Computed values

* Mo1 Se1 Te1 [P-3m1, No. 164]: MACE-MPA-0+D3(BJ) (machine-learned potential) V/N 22.5 Å3/atom
* Cd2 Cl6 Zn1 [C2/m, No. 12], ultrathin sheet, 1 monolayer: PBE+D3(BJ) electron effective mass 0.46 m0
* Si [C2/m], (001) surface, 7.9 Å film, hydrogen-capped: HSE06@PBE calculated smallest valence-to-conduction band gap at the same k-point 1.969 eV; vs experiment: Si (Fd-3m): smallest direct gap = 3.29 eV (at 300 K, by electroreflectance, on a single crystal)
* NiAs-type VP [P63/mmc]: rVV10 (remark: doubtful: it includes the strain energy of another functional's geometry) ΔEf -0.70 eV per atom; vs experiment: formation enthalpy = -255.2 kJ/mol (298 K)
* (100) Pb6 S5 Se1 surface [C2/m, No. 12], slab thickness = 6.4 Å: PBE avg. NN distance rNN 2.912 Å, film thickness measured between the outermost atomic centers 4.084 Å, shortest interatomic distance 2.898 Å
* F2 H1 Na3 [C2/m, No. 12]: PBE a 10.60 Å, unit-cell parameter b 4.728 Å, lattice constant c 6.697 Å, D_calc 2.254 g/cm3, avg. NN distance rNN 2.349 Å, β angle of the conventional unit cell 108.5 deg
* (100) ferroelectric orthorhombic hafnium oxide surface, slab thickness = 10.4 Å: PBE ionization potential (IP) 7.13 eV
* ZrSnSe2Te2 [Pm]: PBE D(E) averaged from about 0.2 eV below to about 0.2 eV above EF 0.287 states/eV per atom